Simulation summary

Within PBE0, CaCl2 in Fm-3m, cubic is found to have a volume of 25 Å³/atom. Measurements on CaCl2 (Pnnm) find a volume of 28.09 Å³/atom (diffraction).
a (010)-oriented Ba2PbTiO6 surface in Amm2, orthorhombic was studied in r2SCAN, where its ionization energy equals 6.5 eV.
Within HSE06, KNiF5 in P212121, orthorhombic is found to have a calculated least direct gap of 3.40 eV.
HgNiMn2O6 in R-3, rhombohedral was studied in r²SCAN+U, where its formation energy equals -1.4 eV/atom.
Rb2Pd in Fm-3m, cubic was studied in QSGW with the vertex, where its band gap by QSGW with the vertex equals 1.87 eV and its least direct gap by QSGW with the vertex equals 2.06 eV.
BaSr2Ti2GeO9 in P4/mmm, tetragonal was studied in r²SCAN+rVV10, where its calculated band gap equals 2.1 eV.
Ga5Al3O12 in Cm (temperature: 300) was studied in Boltzmann equation in r²SCAN, where its mean lattice thermal conductivity in r2SCAN at 300 K equals 18.6 W/(m K), its lattice thermal conductivity in its worst direction at 300 K by the Boltzmann equation in r2SCAN equals 13.15 W/(m K), its ratio of the best direction's lattice thermal conductivity to the worst's at 300 K by the Boltzmann equation in r2SCAN equals 2.08, its mean width of the phonons, as a share of their frequency, at 300 K by the Boltzmann equation in r2SCAN equals 1.01 % and its share of the lattice thermal conductivity that is tunnelling between modes at 300 K by the Boltzmann equation in r2SCAN equals 2.30 %.
NaAgAl3Si in P4/nmm, tetragonal was studied in r2SCAN, where its density equals 3.39 g/cm³, its energy above competing phases equals 16 meV/atom, its cohesive energy equals 3.30 eV/atom and its states at Fermi level equals 0.17 per eV per atom.
Ti5N4 in I4/m, tetragonal was studied in r2SCAN, where its formation energy equals -1.8 eV/atom.
Within r²SCAN+U, a (10-17)-oriented NiPtRh2O6 surface in R3, rhombohedral (remark: may be polar) is found to have a surface energy of 1.7 J/m2.
SrRu2O6 in P-31m, trigonal was studied in HSE06 (remark: without scattering by spins), where its lattice thermal conductivity along a at 300 K by the Boltzmann equation in HSE06 equals 9.82 W/(m K), its lattice thermal conductivity along b at 300 K by the Boltzmann equation in HSE06 equals 9.82 W/(m K), its lattice thermal conductivity along c at 300 K by the Boltzmann equation in HSE06 equals 4.10 W/(m K), its mean lattice thermal conductivity with one isotope of each element at 300 K by the Boltzmann equation in HSE06 equals 8.02 W/(m K) and its lattice thermal conductivity in HSE06 at 300 K in the best direction equals 9.82 W/(m K).
SiO2 in C2/m, monoclinic (temperature: 300) was studied in Boltzmann equation in PET-MAD, on a structure that the potential relaxed and DFT didn't, where its mean lattice thermal conductivity at 300 K by the Boltzmann equation in a learned potential equals 4.42 W/(m K), its lattice thermal conductivity in its best direction at 300 K by the Boltzmann equation in a learned potential equals 5.94 W/(m K), its lattice thermal conductivity in its worst direction at 300 K by the Boltzmann equation in a learned potential equals 3.16 W/(m K), its ratio of the best direction's lattice thermal conductivity to the worst's at 300 K by the Boltzmann equation in a learned potential equals 1.88, its mean lattice thermal conductivity with one isotope of each element at 300 K by the Boltzmann equation in a learned potential equals 4.43 W/(m K) and its mean width of the phonons, as a share of their frequency, at 300 K by the Boltzmann equation in a learned potential equals 1.60 %. In experiments on SiO2 (amorphous, fused silica), the thermal conductivity is 1.4 W/(m K) (bulk).
Sc2WC2N in P-3m1, trigonal was studied in revTPSS, where its volume equals 11 Å³/atom.
a (210)-oriented L21 Co2FeSi surface was studied in r2SCAN, where its work function equals 4.5 eV.
Within r²SCAN+rVV10, MgMoTeO6 in P21212 is found to have a formation energy of -2.0 eV/atom.
Within r²SCAN+rVV10, HgCd2ZnSe4 in Pmn21, orthorhombic is found to have a formation energy of -0.6 eV/atom.
Within HSE06, CaSiTeO6 in P312, trigonal is found to have a calculated least direct gap of 5.74 eV.
cristobalite-type BAsO4 (temperature: 300) was studied in Boltzmann equation in the hybrid HSE06, where its mean lattice thermal conductivity in HSE06 at 300 K equals 42.5 W/(m K), its lattice thermal conductivity in its worst direction at 300 K by the Boltzmann equation in HSE06 equals 35.05 W/(m K), its ratio of the best direction's lattice thermal conductivity to the worst's at 300 K by the Boltzmann equation in HSE06 equals 1.32, its mean width of the phonons, as a share of their frequency, at 300 K by the Boltzmann equation in HSE06 equals 0.76 % and its share of the lattice thermal conductivity that is tunnelling between modes at 300 K by the Boltzmann equation in HSE06 equals 0.24 %.
LiI in P4/nmm, tetragonal was studied in HSE06, where its calculated band gap equals 5.1 eV. When LiI (Fm-3m) is measured, the band gap is 6.4 eV.
Eu2Ag6Zn3In8 in R-3m, rhombohedral was studied in r²SCAN, at 300 K with vibrations, where its volume at 300 K with vibrations by r2SCAN equals 21.60 Å³ per atom.
Within r2SCAN, Hg2CdS3 in C2, monoclinic is found to have a shear modulus of 14 GPa and a Young's modulus of 35 GPa.
Within r2SCAN, a (21-1)-oriented MnFe3Ga surface in P21/m, monoclinic is found to have a work function of 4.5 eV.
Cu2HgSiTe2S2 in C2, monoclinic was studied in strained cells' stresses (r²SCAN), where its longitudinal modulus, as AMSET was given it equals 98 GPa.
Within r2SCAN, Ti2MnCo3Sb3 in Imm2 is found to have a formation energy of -0.5 eV/atom.
Within r²SCAN+rVV10, Sn3Ge2Te5 in R3m, rhombohedral is found to have a volume of 30 Å³/atom.
Within linear response in r²SCAN, NaC6 in R-3m, rhombohedral (spin-orbit: if heavy) is found to have an electron-phonon coupling λ of 0.71.
Within r2SCAN, Pb4Hf3TiO12 in Pc, monoclinic (remark: with spin-orbit coupling) is found to have an energy above competing phases of 32 meV/atom.
Within r2SCAN, MgHf2ZrN4 in P4/mmm, tetragonal is found to have a width of the clear window above the lowest plasmon of 0.91 eV, a width of the hyperbolic range of photon energy of 0.00 eV, a chroma C* of 53, a lightness L* of 74, a redness a* of -13 and a yellowness b* of 51.
a (0001)-oriented LiTiWCo2As3 surface in P3m1, trigonal (no spin) was studied in r2SCAN, where its surface energy equals 0.5 J/m2.
Sr3Bi2O in Cmcm, orthorhombic was studied in r²SCAN+rVV10, where its formation energy equals -1.7 eV/atom.
Within r²SCAN's bands fitted to HSE06's (with spin-orbit coupling), KGaAs4 in Pnma (temperature: 900, bands: hse06, carriers: holes, doping: 19) is found to have a band gap of the bands used, in HSE06 with spin-orbit coupling of 0.85 eV.
SiCH3 in P-3, trigonal was studied in r²SCAN+rVV10, where its volume equals 10 Å³/atom.